First-principles data

We ran DSH on the Al_Ga defect (site 1 of 2) in Mg3Ga2Si3N8 in P-4 (site fraction 1/4) and found that its theoretical largest energy gap near the Fermi level is 5.041 eV and its theoretical E_LUMO − E_HOMO is 5.041 eV.
When a neutral F interstitial in c-Zr3N4 in I-43d (28-atom cell) is calculated with rSCAN, the theoretical largest energy gap near the Fermi level is 1.064 eV and the theoretical E_LUMO − E_HOMO is 0.000 eV. When undoped Zr3N4 (cubic Th3P4 type, I-43d) is measured, the band gap is 1.6 eV (direct; spectroscopy combined with theory, soft X-ray spectroscopy).
We ran CAM-B3LYP on the V_Te⁰ defect (next to 2 Cd and 2 Zn) in ordered Cd0.25Zn0.75Te in Pmm2 (32 atoms/cell) and found that its theoretical largest energy gap near the Fermi level is 4.826 eV and its theoretical E_LUMO − E_HOMO is 4.826 eV.
When the Ga_Ge defect (next to 2 Ge and 2 Si) in GeSi2 in Fmmm (site fraction 1/12) is calculated with HSE06, the theoretical largest energy gap near the Fermi level is 0.382 eV and the theoretical E_LUMO − E_HOMO is 0.000 eV.
We ran HSE06 on the Os_Fe⁰ defect in double perovskite Ca2FeOsO6 (40 atoms/cell) (remark: doubtful) and found that its theoretical largest energy gap near the Fermi level is 0.580 eV, its theoretical E_LUMO − E_HOMO is 0.580 eV, its net magnetic moment of the simulation cell (spin only) is 10 μB and its maximum atom-resolved spin moment is 4.173 μB. As measured, undoped Ca2FeOsO6 (P21/c) has a band gap of 1.2 eV.
We ran mTASK on Rb2K2HgP2 in R-3m and found that its theoretical largest energy gap near the Fermi level is 3.077 eV and its theoretical E_LUMO − E_HOMO is 3.077 eV.
When the As_i⁰ defect in CsKZn2As2 in P-3m1 (24 atoms/cell) is calculated with MGGAC, the theoretical largest energy gap near the Fermi level is 1.222 eV and the theoretical E_LUMO − E_HOMO is 0.000 eV.
We ran HLE16 on the Cd_Sn⁰ defect (site 2 of 3) in CdSn3O4 in P21/m (32 atoms/cell) and found that its theoretical largest energy gap near the Fermi level is 1.028 eV and its theoretical E_LUMO − E_HOMO is 1.028 eV.
When Sn substituting for Ge (next to 2 C and 2 Si) in Ge2Si7C in Imm2 (10% Sn) is calculated with HSE06, the theoretical largest energy gap near the Fermi level is 0.350 eV and the theoretical E_LUMO − E_HOMO is 0.350 eV.
When the Mn_Si defect in akimotoite (magnesium metasilicate) in R-3 (site fraction 1/8) is calculated with HSE06, the theoretical largest energy gap near the Fermi level is 4.730 eV, the theoretical E_LUMO − E_HOMO is 4.730 eV, the net magnetic moment of the simulation cell (spin only) is 3 μB and the maximum atom-resolved spin moment is 2.731 μB. In experiments on undoped MgSiO3 (enstatite, Pbca), the band gap is 8.8 eV (300 K, normal-incidence specular reflectance).
We ran DD-RSH-CAM on K2NaTiOF5 in I4mm and found that its theoretical largest energy gap near the Fermi level is 9.952 eV and its theoretical E_LUMO − E_HOMO is 9.952 eV.
We ran vdW-DF-cx on Ba2AuInO4 in P4/mmm and found that its theoretical largest energy gap near the Fermi level is 1.445 eV and its theoretical E_LUMO − E_HOMO is 1.445 eV.
When Sr2TlSbO6 in R-3 is calculated with r²SCAN, the theoretical largest energy gap near the Fermi level is 1.570 eV and the theoretical E_LUMO − E_HOMO is 1.570 eV.
We ran HSE06 on Sn2Ge6Se7Te in Cm and found that its theoretical largest energy gap near the Fermi level is 1.013 eV and its theoretical E_LUMO − E_HOMO is 1.013 eV.
We ran DSH on GeSi13 in R3 and found that its theoretical largest energy gap near the Fermi level is 1.095 eV and its theoretical E_LUMO − E_HOMO is 1.095 eV.
We ran PBE0 on Ba3SSe2 in C2/c and found that its theoretical largest energy gap near the Fermi level is 3.644 eV and its theoretical E_LUMO − E_HOMO is 3.644 eV.